Cd4Be2STe5 in P3m1 / GGA-PBEsol / V/N 28.6 Å^3/atom
Ti₃NbZn₂ in P4/mmm / HSE / V/N 16.3 Å^3/atom
HRhS₂ in Pmn2₁, +2% isotropic strain within the (010) plane / vdW-DF-cx / V/N 15.8 Å^3/atom
CdSc₂Zn in P4/mmm / PET-MAD-S 1.6 (machine-learned potential) / V/N 20.2 Å^3/atom
AgAlS₂ (silver thioaluminate) in P4̄m2 / BEEF-vdW / V/N 22.0 Å^3/atom [experimental value: AgAlS2 (P3m1): volume = 18.14 Å³/atom (diffraction)]
Pt₂CuGa in I4/mmm / PET-OMAD-S (machine-learned potential) / V/N 13.7 Å^3/atom
Hf₂N₂O in I4/mmm / GGA-PBEsol / V/N 17.0 Å^3/atom
SrPb2O2Cl2 in C2/m / rVV10 / V/N 24.5 Å^3/atom